[r2SCAN] Ni3O4 spinel, +2% equibiaxial strain in (001): computed bandgap = 0.00 eV
[r2SCAN] molybdenum phosphide (I4_1md), in the TaP lattice: lowest zone-center optical phonon frequency (negative if imaginary) = 130.6 cm-1
[PET-OMat-S (machine-learned potential)] ordered Sn0.2Si0.8C (R3m), +1% equibiaxial strain in (10-10): E_strain = 3.107 meV per atom, mean in-plane normal stress in the tension-positive convention = 4.298 GPa
[LDA] Fe3Co2Pt intermetallic (P4/mmm): near-Fermi-level density of states (DOS, window half-width ≈ 0.2 eV) = 0.769 states/eV per atom, degree of spin polarisation around E_F = -54.78 %, maximum local spin moment = 2.794 μB
[LDA (VWN)] InBNP (P-6m2): computed bandgap = 0.00 eV
[GFN1-xTB (tight binding)] B20 CoSi (P213), at 2 GPa: V/N = 11.4 Å³ per atom
[PBEsol] RuCrCN (P-6m2): calculated density = 8.439 g/cm3, mean nearest-neighbour (NN) spacing = 2.032 Å, lattice parameter a = 2.767 Å, c-axis length = 10.63 Å, average Cr-site bond length (6 nearest neighbors) = 2.007 Å
[PBEsol] yttrium scandium gallium nitride (YSc2GaN4) (Cm), in the YSc2InN4 lattice: directionally averaged hole effective mass (harmonic mean) = 0.642 m0
[r2SCAN] Zr3Mn3Bi2 (R32) (remark: doubtful: it includes the strain energy of another functional's geometry): ΔE_f = -0.01 eV/atom
[PBE] WO3 (R-3c): calculated density = 6.852 g/cm3, lattice parameter a = 5.413 Å [observed: WO3 (P21/c): density = 7.16 g/cm³]
[PBE] GeBiSbTe4, sheet, +3% biaxial strain in its plane (remark: doubtful): VBM depth below vacuum = 4.80 eV
[r2SCAN] tantalum tungsten telluride (TaWTe4), sheet: workfunction = 4.99 eV
[revTPSS] lanthanum yttrium lutetium oxide (LaYLu2O6) (Pm), uniaxial ε_[100] = +2%, ε_⊥ = 0: m_e* = 0.52 m0
[r2SCAN] barium strontium titanium oxide (Ba2SrTi3O9) (Cm): V/N = 12.6 Å³ per atom
[HSE06@PBE] LaYAl2O6 (R32), -0.5% biaxial strain in the (0001) plane: computed direct band gap = 6.711 eV
[PBEsol] ordered Sn0.5Si0.5C (R3m) (remark: without LO-TO splitting): top zone-centre optical mode = 807 cm-1
[LDA] CSi3 (P2_1/m): near-Fermi-level density of states (DOS, window half-width ≈ 0.4 eV) = 0.184 states/eV per atom
[PBE] zinc-blende boron phosphide, -3% [110] uniaxial strain: V/N = 11.5 Å³ per atom [observed: unstrained BP (F-43m): volume = 11.77 Å³/atom (diffraction)]
[MACE-MPA-0+D3(BJ) (machine-learned potential)] lithium hydroxide (P4/nmm): ΔE_f = -1.73 eV/atom [observed: formation enthalpy = -487.5 kJ/mol (298 K, reaction-solution calorimetry)]
[r²SCAN+rVV10] bismuth(III) selenide (Pnma), P = 3 GPa: computed bandgap = 0.96 eV [observed: Bi2Se3 (tetradymite, R-3m) at ambient pressure: band gap = 0.27 eV (298 K)]
[PBE] Pd2AuAg intermetallic (C2/m), P = 10 GPa: V/N = 15.5 Å³ per atom
[LDA] Ga8P3As2Sb3 (Pm), +1.2% equibiaxial strain in (100) (remark: doubtful: the gap is so narrow that the bands may be crossed or inverted): computed bandgap = 0.07 eV
[PBE] Ba2SnTiO6 (P4mm): lowest zone-center optical phonon frequency (negative if imaginary) = 87.90 cm-1, relative permittivity ε_r (electronic contribution, averaged over directions) = 5.077, long-wavelength refractive index n_∞ averaged over polarisation directions = 2.253, signed birefringence (n_ε − n_ω) = -0.078
[PBE] ordered In0.5Al0.5Sb (P-4m2), -1% [100] uniaxial strain: directionally averaged hole effective mass (harmonic mean) = 0.060 m0, E_strain = 0.817 meV per atom, applied uniaxial stress (σ > 0 for tension) = -0.660 GPa
[HSE06] calcium chloride, sheet, isotropic in-plane strain of +2.4%: computed direct band gap = 7.306 eV
[PET-OMat-S (machine-learned potential)] Ti3SiO8 (C2/m): V/N = 10.0 Å³ per atom
[MACE-MPA-0+D3(BJ) (machine-learned potential)] chalcopyrite magnesium silicon nitride (I-42d): E − E(Pna21) = 31.70 meV per atom
[r2SCAN] WMoO6 (Imma), at 6 GPa: longest center-to-vertex distance in the Mo coordination polyhedron = 1.882 Å, volume change = -3.800 %
[SCAN] In4P2AsSb (Cm) (remark: doubtful: it includes the strain energy of another functional's geometry): ΔE_f = -0.26 eV/atom
[PBEsol] Li2HSeCl (Imma) (remark: doubtful): unit-cell edge length b = 10.71 Å, c-axis length = 5.719 Å
[PBE] lithium iron fluoride (LiFeF4) (I4_1/amd), P = 5 GPa (remark: not the ground state): net spin moment = 0.83 μB per atom
[PBE] La2Ag4AlGa intermetallic (R-3m): near-Fermi-level density of states (DOS, window half-width ≈ 0.2 eV) = 0.400 states/eV per atom